crystal  space group  system  method  remark  calculated band gap [eV]  expt.
Na5AuO2S  P4/mmm, #123  -0.8% biaxial strain in the (001) plane  PBE0@PBE  -  4.1  -
trimanganese tellurate (Mn3TeO6)  R-3, #148  +1% uniaxial strain along [11-20], other dimensions held  DFT (PBEsol)  -  0.0  Mn3TeO6 (R-3): optical gap 2.6 eV (from a plot for an indirect gap, at room temperature, by diffuse reflectance, on a powder)
TlSrWNbO6  F-43m, #216  on the lattice of KSrWNbO6  DFT (PBEsol)  -  0.0  -
SnSiO4  C2  -0.75% uniaxial strain along [010]  vdW-DF-C09  -  2.9  -
ZrTiC  R3m  -  DFT (PBE)  -  0.0  -
PtCo9Al2  P-3m1, #164  at 2.5 GPa  DFT (PBEsol)  -  0.0  -
MgZnO2  Pmn21  -  PBEsol+D3(BJ)  -  1.7  Mg0.5Zn0.5O (alloy): band gap 4.5 eV (film)
c-boron nitride  -  -  HSEsol  -  5.7  band gap 6.4 eV (zincblende, 300 K, indirect)
KBiHf2O6  Amm2  +1.5% biaxial strain in the (100) plane  DFT (PBE)  -  3.6  -
θ-Al2O3  C2/m  at 7.5 GPa  DFT (PBEsol)  -  4.8  Al2O3 (θ, C2/m) at ambient pressure: band gap 7.4 eV
ordered W0.5Mo0.5SSe  P-6m2, #187  -  GFN1-xTB (tight binding)  -  1.4  W0.5Mo0.5SSe (alloy, P63/mmc): optical gap 1.74 eV (nanostructure, UV-Vis absorbance)
InNbS2Se2  Pm, #6  +1.5% uniaxial strain along [001], other dimensions held  PBE+rVV10L  -  0.0  -
FeCoSn2  P2/m, #10  -  DFT (PBEsol)  -  0.0  -
WMoSe4  P-6m2  at 4 GPa  revPBE  -  0.7  Mo0.5W0.5Se2 (monolayer, P63/mmc): optical gap 1.57 eV (monolayer, 300 K, photoluminescence)
Au2ScGaO4  P-3m1  -  r2SCAN+D3(BJ)  -  0.6  -
ordered K0.5Na0.5AlTe2  I422, #97  -3% uniaxial strain along [001]  PBE0@PBE  -  2.7  -
SrPbTi2O6  I4mm, #107  -  PW91  -  2.0  Pb0.5Sr0.5TiO3 (alloy): optical gap 3.55 eV (film)
YGe2TaO6  Fm-3m, #225  -  DFT (PBE)  -  1.3  -
Si2GeO6  C2, #5  -1% biaxial strain in the (001) plane  DFT (PBEsol)  -  4.5  -
BiRuAl2S6  R3, #146  at 5 GPa  DFT (PBEsol)  -  0.0  -
Si2CGe  P-4m2, #115  -  DFT (r2SCAN)  doubtful: the gap is so narrow that the bands may be crossed or inverted  0.1  -
Ge2Al2Te5  P-3m1, #164  -  HSE03  -  0.0  -
rubidium hydroxide (RbOH)  Cmcm, #63  +3% shear strain between [010] and [001]  optB86b-vdW  -  3.2  -
Ba2H3NO6  P-62m, #189  +2% uniaxial strain along [0001]  PBE+D4  -  2.7  -